First-principles data

| formula | space group | case | method | remark | result | experiment |
|---|---|---|---|---|---|---|
| rhombohedral MgHgO₂ | R3̄m | - | DFT (PBEsol) | - | average electron effective mass 0.41 m_e | - |
| tetragonal Y₃Ag₂Al | P4/mmm | - | DFT (PBEsol) | - | volume per atom 22.9 Å3/atom | - |
| orthorhombic NbVW | Imma | - | DFT (PBEsol) | - | near-Fermi-level density of states (DOS, window half-width ≈ 0.2 eV) 0.474 states/eV per atom; Hill shear modulus 88.60 GPa; VRH Young's modulus 235.9 GPa; polarization-averaged intraband plasma energy 4.363 eV; orientationally averaged ρλ figure of merit 13.81 10⁻¹⁶ Ω m²; Poisson's ratio νH in the Hill approximation 0.331 | - |
| monoclinic PbCO₂Cl | C2/m | - | DFT (r2SCAN) | - | volume per atom 16.5 Å3/atom | - |
| rhombohedral LaAlO₃ | - | ε_biax = -4.5% in the (0001) plane, all other strains zero | HSE06+BSE | - | 589 nm refractive index with excitonic contributions included 2.164 | unstrained LaAlO3 (R-3c): refractive index 2 (at 1240 nm, spectroscopic ellipsometry) |
| rock-salt PbSe | Fm-3m | +4.5% shear strain between [110] and [001] | DFT (r2SCAN) | - | strain energy 3.405 meV atom⁻¹; shear stress 0.823 GPa | - |
| tetragonal CaPdAl₆ | P4/mmm | - | DFT (PBEsol) | - | near-Fermi-level density of states (DOS, window half-width ≈ 0.2 eV) 0.297 states/eV per atom | - |
| Co2HfSi2 | I4/mmm | +1.2% shear strain between [100] and [001] | HISS | without LO-TO splitting | highest phonon wavenumber at q = 0 (without LO–TO splitting) 542 1/cm | - |
| Lu2Ir3Ga | R-3m | - | hybrid DFT (HSE06) | - | near-Fermi-level density of states (DOS, window half-width ≈ 0.2 eV) 0.406 states/eV per atom | - |
| GdSc5TeO12 | P1 | - | DFT (PBEsol) | - | net magnetization 0.37 μB/atom | - |
| hexagonal SnZnSe₂ | P6₃mc | - | r2SCAN+rVV10 | - | volume per atom 26.4 Å3/atom | - |
| Ba2AsP7 | P1 | - | PET-OMAD-S (machine-learned potential) | - | frequency of the lowest Γ-point optical mode (negative values denote imaginary frequencies) 51.10 1/cm | - |
| YPt2Pd | P4/mmm | - | DFT (r2SCAN) | - | unit-cell parameter a 4.065 Å; lattice parameter c 4.160 Å; density ρ 14.14 g/cm³; average nearest-neighbor distance ⟨dNN⟩ 2.875 Å | - |
| monoclinic BaCaPdO₄ | P2/m | - | MACE-MPA-0 (machine-learned potential) | - | transverse sound velocity vt of the polycrystalline aggregate 2.836 km/s; ΘD (elastic) 365.9 K | - |
| trigonal Ta₂W₂MoN₅ | P3m1 | under uniaxial strain of +2.4% in the [0001] direction | PET-OMat-S (machine-learned potential) | - | volume per atom 10.7 Å3/atom | - |
| cubic LiNbOsSn | F4̄3m | - | DFT (PBEsol) | - | incompressibility 181 GPa | - |
| monoclinic In₃AlP₃As | Cm | - | BLYP | - | calculated bandgap 0.67 eV | - |
| Pt4TeS3 | Pm | - | rVV10 | - | frequency of the lowest Γ-point optical mode (negative values denote imaginary frequencies) 41.94 1/cm | - |
| monoclinic Co₂NiPt₃Cu₆ | C2/m | - | DFT (PBEsol) | - | formation energy per atom 0.04 eV/atom | - |
| tetragonal MnGaGe | P4/nmm | - | DFT (r2SCAN) | - | near-Fermi-level density of states (DOS, window half-width ≈ 0.2 eV) 0.507 states/eV per atom; spin polarisation near the Fermi level -24.03 %; maximum site-projected spin moment 3.317 Bohr magnetons | ordered moment 1.66 μB (Cu2Sb type, for Mn, M(I) site) |
| rhombohedral HgZn₄SSe₄ | R3m | - | DFT (r2SCAN) | - | directional harmonic mean hole mass ⟨1/mh*⟩⁻¹ 0.316 m_e | - |
| orthorhombic TaTi₃C₄ | Cmmm | - | SCAN+rVV10 | - | near-Fermi-level density of states (DOS, window half-width ≈ 0.2 eV) 0.212 states/eV per atom | - |
| orthorhombic RbLi₂Bi | Pmmn | in the CsLi₂Bi lattice | WC | doubtful: differences from other cells or methods may come from unequal k-meshes, smearings or other settings | frequency of the highest optical mode at Γ in the computed cell 380.2 1/cm | - |
| ZrRhAg2 | I4/mmm | - | hybrid DFT (HSE06) | - | formation energy per atom -0.41 eV/atom | - |
| tetragonal IrAu₃ | I4/mmm | - | SOGGA | - | ab-plane ρ × λ 9.127 10⁻¹⁶ Ω m²; ρλ product along [001] 10.83 10⁻¹⁶ Ω m² | - |
| tetragonal CdZnSi₂P₄ | I4̄ | - | PET-MAD-S 1.6+D3(BJ) (machine-learned potential) | - | Hill shear modulus 45.93 GPa; VRH Young's modulus 116.4 GPa; single-crystal elastic constant C11 126.8 GPa; single-crystal elastic constant C12 60.76 GPa; single-crystal elastic constant C13 64.05 GPa; single-crystal elastic constant C33 118.0 GPa | - |
| tetragonal PtAuSn₄ | P4/mmm | - | GAM | - | near-Fermi-level density of states (DOS, window half-width ≈ 0.2 eV) 0.439 states/eV per atom | - |
| rhombohedral YPd₂Al | R3̄m | - | DFT (PBEsol) | - | frequency of the lowest Γ-point optical mode (negative values denote imaginary frequencies) 126.9 1/cm; phonon-limited basal-plane resistivity at room temperature 9.779 μΩ·cm; phonon-limited resistivity along the c axis at room temperature 24.76 μΩ·cm; EPC constant λ 0.378; mean free path of electrons at room temperature 8.388 nm | - |
| CdI2-type TiTe₂ | - | [11̄00]–[0001] shear strain: +3% | optB88-vdW | - | calculated bandgap 0.00 eV | unstrained TiTe2 (P-3m1): band gap 0 eV (metallic, no gap) |
| orthorhombic BaMgAu₂Zn | F222 | - | rVV10 | - | near-Fermi-level density of states (DOS, window half-width ≈ 0.4 eV) 0.454 states/eV per atom | - |
| Er2AsO2 | I4/mmm | - | DFT (PBEsol) | - | net magnetization 1.18 μB/atom | - |
| rhombohedral InGa₄Al₃N₈ | R3m | - | hybrid DFT (HSE06) | - | calculated bandgap 2.31 eV | - |